Computed values

According to DFT (PBEsol), monoclinic SnPbGe3Si (space group Cm) has a formation energy of 0.15 eV per atom.

At the HSE06 hybrid DFT level, tetragonal ordered Hf0.2Ti0.8N (space group I4/mmm) (remark: doubtful: it includes the strain energy of another functional's geometry) shows a formation energy of -1.79 eV per atom.

At the r2SCAN meta-GGA level, cubic Ti4CuNi7Al4 (space group P-43m) shows a formation energy of -0.61 eV per atom.

At the r2SCAN meta-GGA level, AlBiV2O8 (space group P-1) shows a formation energy of -2.44 eV per atom.

At the SevenNet-l3i5 (machine-learned potential) level, orthorhombic LaCo2Zn5 (space group Immm) shows a formation energy of -0.22 eV per atom.

According to MACE-MPA-0+D3(BJ) (machine-learned potential), tetragonal NaAlSe2 (space group I-42d) has a formation energy of -1.05 eV per atom.

At the DFT (PBEsol) level, tetragonal NbWMo (space group I4mm) shows a formation energy of -0.09 eV per atom.

At the PET-OMAD-S (machine-learned potential) level, hexagonal CaMg6Zn6 (space group P6/mmm) shows a formation energy of -0.13 eV per atom.

At the r2SCAN meta-GGA level, cubic TiNb (space group Pm-3m) shows a formation energy of 0.10 eV per atom.

At the HSE06 hybrid DFT level, monoclinic Sr4SbAsBr2 (space group P21/m) shows a formation energy of -1.70 eV per atom.

At the DFT-LDA level, monoclinic InVO4 (space group C2/m) (remark: doubtful: it includes the strain energy of another functional's geometry) shows a formation energy of -2.25 eV per atom.

At the r2SCAN meta-GGA level, monoclinic ScWN3 (space group P21/m) shows a formation energy of -1.17 eV per atom.

According to vdW-DF3-opt2, ZrCuSi (space group Pnma) (remark: doubtful: it includes the strain energy of another functional's geometry) has a formation energy of -0.69 eV per atom.

According to HSE06 hybrid DFT, monoclinic Sc2Cr2CSi2 (space group C2/m) (remark: doubtful: it includes the strain energy of another functional's geometry) has a formation energy of -0.35 eV per atom.

At the HSE06 hybrid DFT level, Ti6As2O (space group C2/m) (remark: doubtful: it includes the strain energy of another functional's geometry) shows a formation energy of -1.24 eV per atom.

According to DFT (PBEsol), CaY2Cu (space group P4/mmm) has a formation energy of -0.03 eV per atom.

According to r2SCAN-L, tetragonal Ba2Sr2RhAu (space group P-4m2) (remark: doubtful: it includes the strain energy of another functional's geometry) has a formation energy of -0.37 eV per atom.

According to DFT (PBEsol), CrRh2 (space group Cmcm) has a formation energy of -0.12 eV per atom.

At the HSE06 hybrid DFT level, TiNbMnRu (space group P4mm) (remark: doubtful: it includes the strain energy of another functional's geometry) shows a formation energy of -0.19 eV per atom.

According to SevenNet-l3i5 (machine-learned potential), tetragonal CaScAu4 (space group P4/mmm) has a formation energy of -0.76 eV per atom.

According to r2SCAN meta-GGA, monoclinic Co2Pd2PtMn4 (space group C2/m) (remark: doubtful: it includes the strain energy of another functional's geometry) has a formation energy of -0.17 eV per atom.

According to r2SCAN meta-GGA, PtCu2Al (space group C2/m) has a formation energy of -0.45 eV per atom.

According to r2SCAN meta-GGA, rhombohedral LaLuO3 (space group R-3) has a formation energy of -3.77 eV per atom.

According to DFT (PBEsol), Ba4Mg3 (space group I4/mmm) has a formation energy of -0.02 eV per atom.

According to vdW-DF2, tetragonal Ti2VSi2 (space group P4/mbm) (remark: doubtful: it includes the strain energy of another functional's geometry) has a formation energy of -0.43 eV per atom.

At the vdW-DF3-opt2 level, hexagonal AlB2 (space group P6/mmm) shows a formation energy of -0.05 eV per atom. Experiment gives it a formation enthalpy of -16 kcal/mol (298 K).

At the DFT-LDA level, trigonal ordered Si0.5Sn0.5 (space group P-3m1) (remark: doubtful: it includes the strain energy of another functional's geometry) shows a formation energy of 0.13 eV per atom.

At the r2SCAN meta-GGA level, Ti5Si4 (space group P41212) shows a formation energy of -0.83 eV per atom. In experiments on it, the formation enthalpy is -683 kJ/mol (mass spectrometry).

According to r2SCAN meta-GGA, In4PAs2Sb (space group I-42m) has a formation energy of -0.34 eV per atom.

According to DFT-LDA, a sheet of LiScI4 (space group C2/m) (1 layer) (remark: doubtful: it includes the strain energy of another functional's geometry) has a formation energy of -1.54 eV per atom.

At the PET-OMat-S (machine-learned potential) level, orthorhombic PtCo2Rh3Al6 (space group Cmmm) shows a formation energy of -0.88 eV per atom.

According to HSE06 hybrid DFT, Ga4BAs4Sb (space group R3m) (remark: doubtful: it includes the strain energy of another functional's geometry) has a formation energy of -0.17 eV per atom.